{"compound": "In₂Zr₂Se₃S₃", "space_group": "Pm", "method": "r2SCAN", "crystal density [g/cm^3]": 5.017, "mean nearest-neighbour distance [Å]": 2.667, "unit-cell parameter a [Å]": 6.629, "unit cell dimension b [Å]": 6.420, "lattice parameter c [Å]": 6.670, "lattice parameter β (conventional cell) [deg]": 119.7}
{"compound": "TiFeIrZn", "space_group": "F-43m", "system": "spins up-up-down-down", "method": "r2SCAN", "remark": "doubtful", "energy relative to the FM-initialized state [meV per Fe atom]": -17.08}
{"compound": "Ti₂Si₂O₇", "space_group": "C2/m", "system": "+2.25% uniaxial strain along [010], other dimensions held", "method": "MS-B86bl", "density of states within about 0.4 eV of the Fermi energy [states/eV per atom]": 0.294, "spin polarization P close to the Fermi level [%]": 99.82, "largest atomic spin magnetic moment [Bohr magnetons]": 0.904}
{"compound": "B19 TiAu martensite", "system": "at 10 GPa", "method": "LDA (VWN)", "computed E_g [eV]": 0.0}
{"compound": "Cs₂LuInI₆", "space_group": "P4/mmm", "system": "P4/mmm order with 33% unlike pairs", "method": "SevenNet-l3i5+D3(BJ) (machine-learned potential)", "configurational energy (Fm3̄m ordering taken as zero) [meV atom⁻¹]": 68.03}
{"compound": "NbCo₂Si", "space_group": "Fm3̄m", "method": "vdW-DF2", "formation energy from the elements [eV per atom]": -0.2}
{"compound": "BiAs3Se6", "space_group": "P21/m", "system": "-1.5% biaxial strain in the (001) plane", "method": "r2SCAN", "volume per atom [Å^3/atom]": 27}
{"compound": "SnSi₅", "space_group": "R32", "method": "GLLB-SC", "computed E_g [eV]": 0.7}
{"compound": "CdGa₃", "space_group": "Cmmm", "method": "r2SCAN", "remark": "doubtful: it relaxed to a cell whose proportions differ from the given one's by over 8%", "computed E_g [eV]": 0.0}
{"compound": "CuAg3Au3In3", "space_group": "P3m1", "method": "PET-OMat-S (machine-learned potential)", "second-order elastic constant C44 [GPa]": 15.78, "VRH Poisson's ratio": 0.413, "isotropic aggregate V_P [km/s]": 3.007, "shear sound speed (polycrystalline) [km/s]": 1.160, "Debye temperature derived from elastic moduli [K]": 142.9}
{"compound": "NbCrP", "space_group": "P6̄2m", "method": "LDA", "remark": "doubtful: it includes the strain energy of another functional's geometry", "formation energy from the elements [eV per atom]": -0.8}
{"compound": "WCo₂Zn", "space_group": "P4/mmm", "system": "-2.4% biaxial strain in the (001) plane, other dimensions held", "method": "LAK", "density of states within about 0.2 eV of the Fermi energy [states/eV per atom]": 0.548, "⟨v_F⟩ [10⁵ m/s]": 5.087}
{"compound": "W4Ge3Si5", "space_group": "Cm", "system": "+2.4% biaxial strain in the (010) plane", "method": "PBEsol", "volume per atom [Å^3/atom]": 15}
{"compound": "TiNiCo2", "space_group": "P4/mmm", "method": "PBEsol", "lowest Γ-point phonon frequency excluding acoustic modes (imaginary reported as negative) [cm-1]": 196.3}
{"compound": "MoO₂", "space_group": "Pa3̄", "measured": "MoO2 (P21/c): volume 10.96 Å³/atom (diffraction)", "method": "MACE-MPA-0 (machine-learned potential)", "volume per atom [Å^3/atom]": 11}
{"compound": "Au₂Ga₂S₃Te", "space_group": "C2", "method": "PBEsol", "remark": "doubtful", "computed E_g [eV]": 0.8}